DFT results

1. CoZrLiGe in F4̄3m, No. 216, neutral cobalt-on-lithium antisite defect, supercell size: 32 atoms: TM total spin moment per cell 2 Bohr magnetons, highest spin magnetic moment among all atomic sites 1.431 Bohr magnetons
2. AlCo₂Ge in P4/mmm, No. 123, neutral germanium vacancy defect, 32-atom cell, μi = μi(pure element): HSE06 (remark: doubtful: it includes the strain energy of another functional's geometry) energy of formation 1.82 eV
3. (110) AgScBaS₂Se surface in Cmcm, No. 63, film thickness 7.7 Å: r2SCAN+rVV10 electron affinity χ 2.63 eV
4. MgSc2Ir in P4/mmm: r²SCAN a-axis length 3.130 Å, c 8.347 Å, volumetric mass density 6.221 g/cm3, average nearest-neighbor distance ⟨dNN⟩ 2.858 Å, shortest interatomic distance 2.768 Å
5. Nb₆Ta in I4/mmm, No. 139: HISS density of electronic states g(E) within roughly 0.4 eV on either side of the Fermi level 1.151 states/eV per atom
6. Al₃GaIn₄N₈ in Pm, No. 6: rev-vdW-DF2 calculated largest energy gap near the Fermi level 0.952 eV, calculated energy gap between occupied and unoccupied states 0.952 eV
7. SnGe₂C₃Si₂ in P1, No. 1: LDA average volume per atom 14.1 Å^3/atom
8. (101̄0) TlBaSb surface in P6₃mc, No. 186, film thickness 12.6 Å: HSE06 ionisation energy 3.36 eV
9. LaPd4In2 in I4/mmm, (101) surface, 4.4 Å film: OFR2 work function φ 4.31 eV
10. Ga₄In₃P₆As in Imm2, No. 44: PBEsol calculated largest energy gap near the Fermi level 0.761 eV, calculated energy gap between occupied and unoccupied states 0.761 eV
11. orthorhombic-I zirconia in Pbca, No. 61: HSE06 calculated Eg^dir 5.561 eV [expt.: ZrO2 (monoclinic, P21/c): smallest direct gap 5.3 eV (electron energy loss spectroscopy)]
12. (112̄0) NiPdCo₄ surface in P3m1, No. 156, film thickness 6.3 Å: PBEsol average nearest-neighbor distance ⟨dNN⟩ 2.389 Å, film thickness t from the outermost nuclear positions 5.566 Å, shortest interatomic distance 2.337 Å
13. Na2CrF4 in P21/c, O substituting for F (3-fold site), 1 in 16: PBEsol total spin moment per cell 15 Bohr magnetons, highest spin magnetic moment among all atomic sites 3.173 Bohr magnetons
14. TaNb6C3N4 in Cm, neutral Nb vacancy (site 4 of 6), 42-atom cell: HSE06 density of electronic states g(E) within roughly 0.4 eV on either side of the Fermi level 0.294 states/eV per atom
15. Zn₈AgSc₃ in P3m1, No. 156: PBEsol average volume per atom 15.7 Å^3/atom
16. (110) Heusler GaNi₂Zr surface, film thickness 4.3 Å: HSE06 work function φ 3.73 eV
17. Ti2Ru3Ga in P-3m1: MACE-MPA-0 (machine-learned potential) average volume per atom 14.3 Å^3/atom
18. AlIn₃As₂Sb₂ in Pmm2, No. 25: HSE06 calculated largest energy gap near the Fermi level 0.495 eV, calculated energy gap between occupied and unoccupied states 0.495 eV
19. sinoite (disilicon dinitride oxide), palladium-for-silicon substitution, 1 in every 24 substituted: HSE06 a-axis length 8.943 Å, unit-cell edge length b 5.503 Å, c 4.867 Å, average distance from the dopant site to its 4 nearest neighbors 1.949 Å, per-atom volume change ΔV/V0 0.674 %
20. Zn₂Hg₂S₃Se in Cm, No. 8: PBEsol average volume per atom 22.9 Å^3/atom
21. barium iron tantalate in Fm3̄m, No. 225: r²SCAN (remark: not the ground state) a-axis length 8.116 Å
22. Pb₂Ti₆O in P3̄m1, No. 164: PBEsol+DMFT largest screened d-shell local moment in the paramagnetic phase 0.305 Bohr magnetons, highest instantaneous on-site magnetic moment of the d electrons 1.673 Bohr magnetons
23. La2Au3Al4Ge in P-4m2: r²SCAN a-axis length 4.452 Å, c 10.43 Å
24. Ti3IrO in Cmcm: PBEsol density of electronic states g(E) within roughly 0.4 eV on either side of the Fermi level 0.672 states/eV per atom, shear modulus (VRH average) 96.61 GPa, polycrystalline Young's modulus (Hill) 251.5 GPa, Hill-averaged Poisson ratio 0.302, aggregate compressional wave velocity VP 6.184 km s⁻¹, transverse elastic wave velocity in the polycrystal 3.295 km s⁻¹
25. RuCuAl2 in Fm-3m, (110) surface, 4.2 Å film: r²SCAN specific surface energy 1.69 J m-2
26. PdAlPb in F-43m: LDA density of electronic states g(E) within roughly 0.4 eV on either side of the Fermi level 0.349 states/eV per atom
27. Bi₂Y₃S in P3̄m1, No. 164, molybdenum-for-bismuth substitution, 1 in every 8 substituted: r²SCAN density of electronic states g(E) within roughly 0.4 eV on either side of the Fermi level 0.338 states/eV per atom
28. Ga₃Au₄Ba₂Sb in P4̄m2, No. 115, tin-for-antimony substitution, 1 in every 4 substituted: N12 (remark: doubtful: it includes the strain energy of another functional's geometry) substitution energy -0.06 eV
29. Hg₆CdSeTe₂S₄ in Cm, No. 8: r²SCAN shear modulus (VRH average) 13.08 GPa, polycrystalline Young's modulus (Hill) 36.01 GPa, formation energy referenced to the Imm2 phases of CdHg₆SeTe₆ and CdHg₆SeS₆ 12.33 meV per atom, Hill-averaged Poisson ratio 0.377, aggregate compressional wave velocity VP 3.006 km s⁻¹, transverse elastic wave velocity in the polycrystal 1.338 km s⁻¹
30. (311) γ′-Co₃Ti surface, film thickness 4.3 Å: r2SCAN+rVV10 (remark: doubtful) density of electronic states g(E) within roughly 0.2 eV on either side of the Fermi level 0.695 states/eV per atom, spin polarization near the Fermi level -42.53 %, highest spin magnetic moment among all atomic sites 1.874 Bohr magnetons
31. ZnRh₂Hf in P4/mmm, No. 123: r2SCAN+SOC density of electronic states g(E) within roughly 0.4 eV on either side of the Fermi level 0.171 states/eV per atom
32. ordered Sn₀.₅Ge₂.₅N₄ in I4̄, No. 82, neutral germanium vacancy defect (site 2 of 2), supercell size: 28 atoms: N12 total spin moment per cell 4.001 Bohr magnetons, highest spin magnetic moment among all atomic sites 0.563 Bohr magnetons